## 4H-ZnS (space group P63mc), -1.2% axial strain in the [11-20] direction
DFT-PBEsol results
mean atomic volume: 19 A^3/atom
measured: unstrained ZnS (4-layer polytype, P63mc): volume = 19.81 Å³/atom (diffraction)

## SrSnO3 (space group R-3)
DFT (r2SCAN) results
ε_s: 10
measured: SrSnO3 (Pnma): static permittivity = 12 (ceramic)

## KSbTe2 (space group R3m)
DFT-PBEsol results
mean atomic volume: 35 A^3/atom

## Cu3In3SiSe8 (space group P-4), on the lattice of Cu3Ga3SiSe8
evGW@r²SCAN results
calculated smallest valence-to-conduction band gap at the same k-point: 1.331 eV